DFT results

crystal & space group & system & experiment & functional & remark & result \\
\hline
hexagonal Sc2NS & P63/mmc & (10-12) surface plane & - & r2SCAN & - & specific surface energy 1.49 J/m² \\
tetragonal VCrMnO6 & P-421m & - & - & HSEsol & - & magnetic moment 0.00 μB per atom \\
monoclinic GaK5Cs2As2 & C2/m & - & - & r2SCAN & - & atomic volume 57.6 Å3/atom \\
tetragonal Pd5BaSb4 & I-4 & - & - & r2SCAN & - & ω_max(Γ) without LO-TO splitting 212 cm⁻¹; frequency of the lowest-lying optical mode 34 cm⁻¹; frequency of Ba vibrating in phase with its periodic images 56 cm⁻¹ \\
trigonal Zr2YN3 & P-3m1 & - & - & PBEsol & - & atomic volume 12.5 Å3/atom \\
NaCl-type InTe & - & - & - & r2SCAN & - & smallest principal plasma frequency ħω_p 6.64 eV; E_p,mid/E_p,max of the three principal plasma energies 1; integrated solar absorptance A_sol of an optically flat surface 39 %; visible light transmittance of a film 10 nm thick 25 %; plasmonic quality factor −ε_1/ε_2 at 633 nm 0.00; reflectance at 633 nm 32 % \\
rhombohedral GaAsSe & R-3m & (0001) surface plane & - & r²SCAN+rVV10 & - & specific surface energy 0.13 J/m² \\
hexagonal AlMg3O2 & P63/mmc & spin-orbit: if heavy & - & r2SCAN & - & electrical resistivity of a square nanowire 8 nm wide at 300 K (r2SCAN, with any SOC correction) 14.5 μΩ cm \\
hexagonal BeIr & P-6m2 & - & - & r2SCAN & - & density ρ 14.70 g cm⁻³; E_hull (compound itself excluded from the hull) 118 meV per atom; E_coh 5.93 eV per atom; N(E_F) 0.28 per eV per atom \\
NaGa3SnP4 & P3m1 & (01-13) surface & - & r²SCAN+rVV10 & may be polar & specific surface energy 1.03 J/m² \\
orthorhombic Na3C4S & Immm & - & - & r2SCAN & - & density ρ 2.03 g cm⁻³; E_hull (compound itself excluded from the hull) 59 meV per atom; E_coh 5.00 eV per atom; N(E_F) 0.19 per eV per atom \\
orthorhombic AuCdCsTe2 & Cccm & - & - & r²SCANh & without LO-TO splitting & highest phonon wavenumber at q = 0 (without LO–TO splitting) 193 cm⁻¹ \\
triclinic ReTe2 & P-1 & - & - & vdW-DF-cx & - & ΔE_f -0.06 eV per atom \\
orthorhombic TcReB4 & Pmmn & (101) surface plane & - & r2SCAN & - & electron work function 4.64 eV \\
tetragonal HgNa2SiS4 & I-4 & - & - & r²SCAN+rVV10 & - & bulk modulus K 34 GPa \\
rhombohedral TaAlSr2O6 & R-3m & - & - & HSE06 & - & calculated bandgap energy 4.17 eV \\
tetragonal Cd3MgBa2As4 & P-4m2 & - & - & HSE06+D3 & - & magnetic moment 0.00 μB per atom \\
tetragonal PdGe2O6 & P42/mnm & - & - & r2SCAN & - & G-modulus 121 GPa; Young modulus 312 GPa \\
Dy2MgTiO6 & Pm & - & - & HSE06 & 4f levels left out & calculated minimum vertical gap between the valence and conduction bands 4.96 eV; calculated fundamental gap including spin–orbit effects 4.87 eV \\
zinc-blende MnSe & F-43m & - & volume 24.64 Å³/atom (diffraction) & r²SCAN+rVV10 & - & atomic volume 24.5 Å3/atom \\
monoclinic Ti4HgCa3O12 & P21/m & gap: own, wavelength: 589, thickness: 500 & - & r2SCAN & - & calculated optical absorption edge minus bandgap 0.23 eV; calculated Kane energy parameter of the lowest vertical band-to-band transition 0.06 eV; n at 589 nm 2.44; Δn at 589 nm 0.042 \\
trigonal PtPdMgBaO6 & P-31m & - & - & HSE06 & - & calculated minimum vertical gap between the valence and conduction bands 3.15 eV \\
cubic SnLa3O & Pm-3m & - & - & r²SCAN+rVV10 & - & bulk modulus K 78 GPa \\
wurtzite InSb & P63mc & - & InSb (cubic, F-43m): density 5.78 g/cm³; InSb (sphalerite, F-43m): band gap 0.17 eV (300 K, direct) & HSE06 & - & calculated minimum vertical gap between the valence and conduction bands 0.30 eV; density ρ 5.60 g cm⁻³; E_hull (compound itself excluded from the hull) 9 meV per atom \\
In2GeTe3 & Immm & (103) surface & - & r2SCAN & - & electron work function 4.41 eV \\
La7Te8 & P4332 & (100) surface & - & r²SCAN+rVV10 & - & electron work function 3.00 eV \\
La2YTa3O12 & C2/c & - & - & HSEsol & - & magnetic moment 0.00 μB per atom \\
hexagonal LiCl & P63mc & - & - & DD-r²SCANH & - & smallest vertical gap relative to the band gap E_g, both from DD-r2SCANH 0.00 eV \\
Li6BP(PO4)2 & Imm2 & - & - & r²SCAN+rVV10 & - & ΔE_f -2.29 eV per atom \\
TcP & F-43m & - & - & HSE06+D3 & - & atomic volume 16.8 Å3/atom \\
cubic TaAg3Te4 & P-43m & temperature: 300 & - & Boltzmann equation in PET-MAD, on a structure that the potential relaxed and DFT didn't & - & coherence fraction κ_C/κ_L at 300 K (MLIP, BTE) 10.46 %; Γ_4ph/Γ_total of heat-carrying modes (300 K, BTE, ML potential) 44.9 %; phonon mean free path at which the normalized cumulative κ_L reaches 0.5 (BTE with an MLFF, T = 300 K) 21.2 nm; lattice thermal conductivity κ_a at 300 K (Boltzmann transport, ML potential) 0.70 W m⁻¹ K⁻¹; lattice contribution to the thermal conductivity along b at 300 K (Boltzmann transport, ML interatomic potential) 0.70 W m⁻¹ K⁻¹; κ_L,c(300 K) from MLIP + phonon BTE 0.70 W m⁻¹ K⁻¹ \\
trigonal HfZnN2 & P3m1 & temperature: 300 & - & HSE06 & - & c-axis lattice thermal conductivity at 300 K from the Boltzmann transport equation with HSE06 8.76 W m⁻¹ K⁻¹ \\